{"compound": "hexagonal MnNiP", "space_group": "P-62m", "system": "+1.6% biaxial strain in the (0001) plane", "method": "PET-OMat-S (machine-learned potential)", "E(ε) − E(0) [meV/atom]": 4.178, "half-trace of the in-plane stress tensor (compression negative) [GPa]": 3.685}
{"compound": "monoclinic ordered Hf0.5Ti0.5NbO4", "space_group": "Pm", "system": "-2.4% uniaxial strain along [100]", "method": "SevenNet-0 (machine-learned potential)", "E(ε) − E(0) [meV/atom]": 2.026, "axial stress under uniaxial loading (tensile positive) [GPa]": -2.131}
{"compound": "FeNi2O3", "space_group": "P-3m1", "system": "+0.8% biaxial strain in the (10-10) plane", "method": "vdW-DF-C09", "remark": "not the ground state", "magnetization M [μ_B/atom]": 1.15}
{"compound": "rhombohedral TaNb2WCo8", "space_group": "R3m", "system": "no spin", "method": "GGA-PBE", "a [angstrom]": 4.731, "cell parameter along the c axis [angstrom]": 23.20, "mass density [g/cm³]": 11.32, "average nearest-neighbor distance [angstrom]": 2.484}
{"compound": "bcc Mo", "system": "+1.6% biaxial strain in the (001) plane", "method": "PET-OMAD-S (machine-learned potential)", "E(ε) − E(0) [meV/atom]": 10.91, "half-trace of the in-plane stress tensor (compression negative) [GPa]": 7.005}
{"compound": "cubic La2CoSnO6", "space_group": "Fm-3m", "system": "at 5 GPa", "method": "PET-OMat-S (machine-learned potential)", "mean atomic volume [Å³/atom]": 12.8}
{"compound": "Cs4Au6S5", "space_group": "P31m", "system": "at 0.5 GPa", "lab value": "Cs4Au6S5 (P31m) at ambient pressure: volume = 32.04 Å³/atom (diffraction)", "method": "r²SCAN", "mean atomic volume [Å³/atom]": 32.3}
{"compound": "tetragonal Bi2O2Se", "space_group": "I4/mmm", "lab value": "volume = 18.49 Å³/atom (diffraction)", "method": "r²SCAN+D4", "mean atomic volume [Å³/atom]": 18.5}
{"compound": "cubic RbHgF3", "space_group": "Pm-3m", "system": "+1% biaxial strain in the (001) plane", "method": "r²SCAN", "calculated minimum direct band gap [eV]": 3.103}
{"compound": "cubic AuAgO", "space_group": "F-43m", "method": "GGA-PBE", "softest optical mode frequency at q = 0 (negative if unstable) [cm⁻¹]": -297.2}
{"compound": "trigonal MgAl2CGe", "space_group": "P3m1", "system": "+2.4% uniaxial strain along [0001]", "method": "r²SCAN", "mean atomic volume [Å³/atom]": 15.5}
{"compound": "trigonal ZrSi5C4Ge2", "space_group": "P3m1", "method": "GGA-PBEsol", "E_f [eV/atom]": 0.16}